BEEF-vdW run on GdPdBi [F-43m] finished: a-axis length = 6.848 Å [experiment: a = 6.68 Å (single crystal, XRD on crystal facets)]
r²SCANh run on SnP2S6 [R3] finished: a-axis length = 6.052 Å, c-axis length = 20.311 Å [experiment: a = 5.999, c = 19.424 Å (layered rhombohedral R3, hexagonal setting)]
PBEsol run on phenakite-type Li2BeF4 finished: a-axis length = 13.348 Å, c-axis length = 8.921 Å [experiment: a = 13.29, c = 8.91 Å (Be2SiO4 type, single crystal, hexagonal cell, single-crystal X-ray diffraction)]
PBE run on CuFeS2 [I-42d] finished: a-axis length = 5.261 Å, c-axis length = 10.378 Å [experiment: a = 5.29, c = 10.422 Å (chalcopyrite, tetragonal, 300 K, powder neutron diffraction)]
LDA run on CaC2 [I4/mmm] finished: a-axis length = 3.758 Å, c-axis length = 6.277 Å [experiment: a = 3.89, c = 6.38 Å (I, tetragonal)]
vdW-DF2 run on NaAsS2 [P21/c] finished: a-axis length = 5.903 Å, cell length b = 11.803 Å, c-axis length = 5.805 Å, lattice parameter β = 88.57 degrees
PBEsol run on matlockite-type BiOBr finished: a-axis length = 3.905 Å, c-axis length = 8.308 Å [experiment: a = 3.93, c = 8.13 Å (E0_1 type)]
r2SCAN run on cotunnite-type SnCl2 [Pnma] finished: a-axis length = 8.043 Å, cell length b = 4.296 Å, c-axis length = 9.655 Å [experiment: a = 7.793, b = 4.43, c = 9.207 Å (diffraction, on the paper's own axes)]